Calculated properties

Mo1 Se1 Te1 (#186), +0.5% biaxial strain in the (0001) plane / vdW-DF-cx / theoretical minimum direct band gap: 1.192 eV
Mg1 N2 Si1 (#156) / GW (G₀W₀@PBE) / theoretical Eg: 2.94 eV; vs experiment: Mg1 N2 Si1 (Pna21): band gap = 5.6 eV (X-ray emission and absorption)
Mo2 S7 Se1 W2 (#6), -1.5% biaxial strain in the (001) plane / GFN1-xTB (tight binding) (remark: doubtful: it relaxed to a cell whose proportions differ from the given one's by over 8%) / theoretical minimum direct band gap: 1.618 eV
GeHfO4 (Cmmm) / r²SCAN / cell volume per atom: 10.9 Å³/atom; vs experiment: GeHfO4 (I41/a): volume = 10.34 Å³/atom (diffraction)
Na3ClI2 (P-3m1), -1.5% biaxial strain in the (0001) plane / HSE06@PBE / theoretical minimum direct band gap: 4.124 eV
AlBNAs (P-6m2) / SCAN (remark: doubtful) / directionally averaged hole effective mass (harmonic mean): 0.243 mₑ
thortveitite-type Zn2V2O7, at 3 GPa / PET-OMAD-S (machine-learned potential) / cell volume per atom: 11.7 Å³/atom; vs experiment: Zn2V2O7 (C2/m) at ambient pressure: volume = 12.71 Å³/atom (diffraction)
Mg4SnGe (P4/mmm) / GGA-PBEsol / Voigt–Reuss–Hill shear modulus: 32.95 GPa / VRH-averaged elastic modulus E: 80.43 GPa / elastic stiffness constant C11: 87.80 GPa / elastic stiffness constant C12: 27.27 GPa / elastic stiffness constant C13: 27.59 GPa / elastic stiffness constant C33: 91.45 GPa
Ba1 Cs2 O12 V4 (#123) / TPSS / theoretical Eg: 2.74 eV
Re1 S1 Te1 (#216), +1.5% shear strain between [001] and [110] / GGA-PBE / E(ε) − E(0): 0.776 meV atom⁻¹ / shearing stress: 0.734 GPa
L12 Ni3Pt / GGA-PBE / net spin moment: 0.63 Bohr magnetons per atom; vs experiment: saturation moment per atom = 0.38 μB (Cu3Au type (L1_2), ordered, annealed, ordered; extrapolated to 0 K)
matlockite (PbFCl), at 2 GPa / HSE06@PBE / theoretical Eg: 4.44 eV; vs experiment: PbFCl (P4/nmm) at ambient pressure: optical gap = 4.59 eV (single crystal, transmission edge)